DFT results

r2SCAN run on orthorhombic LaCu3Si (space group Cmcm, #63) finished: cell volume per atom = 17.2 Å3/atom
r2SCAN+rVV10 run on monoclinic Cs3Th2PuSe6 (space group C2/m, #12) finished: cell volume per atom = 33.7 Å3/atom
r2SCAN+rVV10 run on Ba2SnSbAs (space group P21/m) finished: cell volume per atom = 38.3 Å3/atom
r2SCAN run on monoclinic Y2ZnRhO6 (space group P2_1/c, #14) finished: cell volume per atom = 11.4 Å3/atom
r2SCAN run on CuSbSe (space group Pmn21) finished: cell volume per atom = 21.4 Å3/atom
r2SCAN run on tetragonal La5AuGa4 (space group P4/mmm, #123) finished: cell volume per atom = 26.8 Å3/atom
r2SCAN run on MgAlF6 (space group Fm-3m) finished: cell volume per atom = 13.2 Å3/atom
r2SCAN+rVV10 run on monoclinic RbOsOCl4 (space group C2/m, #12) finished: cell volume per atom = 22.9 Å3/atom
r2SCAN run on Sr3PtGe3 (space group C2/m) finished: cell volume per atom = 26.0 Å3/atom
r2SCAN+rVV10 run on tetragonal FrLiMgS2 (space group I-4m2, #119) finished: cell volume per atom = 25.0 Å3/atom
r2SCAN run on Ba2ZnGa5 (space group Cmcm) finished: cell volume per atom = 25.4 Å3/atom
r2SCAN+rVV10 run on C14H12N2O4 (space group P-1) finished: cell volume per atom = 9.1 Å3/atom [experiment: volume 9.58 Å³/atom (150 K, diffraction)]